First-principles data

Q: What does DFT (LDA) give for rhombohedral Ga2SeS (R3m) ((0001) in-plane biaxial strain of +2%)?
A: The wavenumber of the lowest-lying optical phonon at the Brillouin zone centre (negative if imaginary) is 64.02 cm^-1.

Task: estimate the DFT-PBEsol result for CdTiN2 (Pna21) (remark: doubtful: two programs disagree under PBEsol).
Answer: average electron effective mass 1.65 m_0

Q: What does DFT (r2SCAN) give for monoclinic Sc2FeRu3C2P2 (Cm) ((100) in-plane biaxial strain of +0.8%)?
A: The calculated band-gap energy is 0.00 eV.

Q: What does PBE+U give for monoclinic CoZn2Se2O9 (P2_1/m)?
A: The total magnetic moment per atom is 0.21 Bohr magnetons per atom.

Q: What does DFT-PBEsol give for monoclinic Ag4SiCO6 (Pm)?
A: The V/N is 12.4 Å3/atom.

Q: What does DFT (r2SCAN) give for hexagonal Y8Pd intermetallic (P-62m) (-2.4% biaxial strain in (0001), no Poisson relaxation)?
A: The ⟨dNN⟩ is 3.142 Å, the shortest Y–neighbor distance in the first coordination shell is 2.895 Å and the d_max from Y to its first coordination shell is 3.745 Å.

Task: estimate the MACE-MPA-0 (machine-learned potential) result for tetragonal TiCoCu intermetallic (I4mm) ((001) in-plane biaxial strain of +0.8%).
Answer: V/N 13.1 Å3/atom

Task: estimate the DFT (r2SCAN) result for tetragonal OsCuC5N6O (I4mm).
Answer: strong optical absorption onset E_onset at 10 μm⁻¹ 3.293 eV, reflectance at 589 nm 9.636 %, optical constant n at 589 nm 1.900, absorption index k at 589 nm 0.012, optical constant n at 193 nm 1.663 and absorption index k at 193 nm 1.086

Task: estimate the PET-OMat-S (machine-learned potential) result for monoclinic Ce3Co2Zn2 intermetallic (C2/m).
Answer: E_f -0.23 eV/atom

Task: estimate the r²SCAN+rVV10 result for orthorhombic Sn2STe (Amm2).
Answer: crystal density 5.886 g/cm³, ⟨dNN⟩ 2.730 Å, a-axis length 4.336 Å, unit-cell edge length b 4.346 Å, lattice constant c 11.89 Å and first-shell ⟨d⟩ at the Sn site 2.965 Å

Q: What does DFT-PBEsol give for stannite Cu2HgSnS4 ((001) in-plane biaxial strain of -3%)?
A: The strain energy is 8.998 meV atom⁻¹ and the average of the two in-plane principal stresses (tension taken as positive) is -2.302 GPa.

Task: estimate the SevenNet-0+D3(BJ) (machine-learned potential) result for trigonal strontium zinc oxide Sr2ZnO3 (P-3m1).
Answer: V/N 14.4 Å3/atom

Task: estimate the hybrid DFT (HSE06) result for cubic molybdenum trifluoride (Pm-3m).
Answer: total magnetic moment per atom 0.75 Bohr magnetons per atom

Task: estimate the PET-MAD-S 1.6 (machine-learned potential) result for rhombohedral tantalum vanadium carbide TaV2C2 (R-3m).
Answer: bulk modulus 232 GPa

Q: What does MACE-MPA-0 (machine-learned potential) give for cubic CuGaC4N4 (P-43m)?
A: The V/N is 20.3 Å3/atom.

Measurements on SO2 (Aea2) find a volume of 18.45 Å³/atom (143 K, diffraction).
Q: What does r²SCAN+D3(BJ) give for SO2 (Aea2)?
A: The V/N is 16.9 Å3/atom.

Q: What does DFT (r2SCAN) give for Mg2AlSbN4 (Pmn21)?
A: The average electron effective mass is 0.25 m_0.

Task: estimate the rVV10 result for CI2Se4 (Pna21) (at 4 GPa).
Answer: V/N 25.8 Å3/atom

Q: What does DFT (r2SCAN) give for trigonal Sn4Ge2S3Te3 (P3m1)?
A: The E_f is -0.21 eV/atom.

Q: What does DFT-PBEsol give for rhombohedral cesium potassium fluoride Cs3KF4 (R3m)?
A: The V/N is 25.2 Å3/atom.

Task: estimate the rSCAN result for trigonal titanium tin platinum sulfide TiSnPtS6 (P3m1) ((0001) in-plane biaxial strain of +0.8%).
Answer: calculated band-gap energy 0.43 eV

Task: estimate the DFT (r2SCAN) result for FeMn2TiO6 (R3).
Answer: E_f -2.31 eV/atom

Q: What does DFT (r2SCAN) give for hydrogen bromide phase III ((001) in-plane biaxial strain of +2.4%)?
A: The average electron effective mass is 0.39 m_0.

Q: What does DFT (r2SCAN) give for Ba2NbMoO6 (Fm-3m) (at 10 GPa) (remark: not the ground state)?
A: The total magnetic moment per atom is 0.18 Bohr magnetons per atom.